First-principles data

BaCdOSe [Pm] was studied in PW91, where its electron effective mass m* equals 0.26 m_e.

Within PBEsol, a neutral Al vacancy in Al2SiO5 [Cmcm] (cell size N_atoms = 48) is found to have a calculated width of the largest electronic gap close to E_F of 4.965 eV and a calculated gap between the highest occupied and lowest unoccupied levels of 0.000 eV. As measured, undoped Al2SiO5 (Pnma) has a band gap of 9.1 eV (single crystal, XPS valence edge plus core-level electron energy loss onset).

the (0001) corundum-type gallia surface (6.7 Å slab) was studied in PBEsol, where its E_vac − E_CBM equals 4.05 eV. In experiments on Ga2O3 (C2/m), the electron affinity is 4 eV.

Within HSE06@PBE, CdI2-type hafnium disulphide is found to have a calculated E_gap of 1.75 eV. In experiments on HfS2 (P-3m1), the band gap is 1.96 eV (1T octahedral layered).

A 2D form of B4N3P [R-3m] (N = 3 layers) was studied in PBE+D3 (remark: doubtful), where its E_vac − E_CBM equals 3.11 eV.

ordered Al0.75In0.25 [I4/mmm] was studied in PBE, where its electronic density of states near the Fermi level (within about 0.4 eV) equals 0.421 states/eV per atom.

Within PBE, Hf4CN3 [Pm-3m] is found to have an electronic density of states near the Fermi level (within about 0.4 eV) of 0.263 states/eV per atom and a HfN–HfC mixing energy (Fm-3m endmembers as reference) of -48.03 meV/atom.

A sheet of BAs [P63/mmc] (1 layer) was studied in HSE06, where its valence band maximum below the vacuum level equals 5.20 eV.

Within r2SCAN, the neutral Se self-interstitial in SnGeSSe [R3m] (cell size N_atoms = 28) is found to have a largest displacement of a host atom of 1.023 Å.

Within PBE0@PBE, the (100) BiSi2NbO8 surface [I-4m2] (3.4 Å slab) is found to have a calculated E_gap of 3.80 eV.

Within PBEsol, the (110) MoGeSi surface [I4mm] (9.2 Å slab) is found to have an electron work function of 4.32 eV.

chromium disulfide [I-42d] was studied in PET-OMat-S (machine-learned potential), where its cell volume per atom equals 24.0 Å3/atom.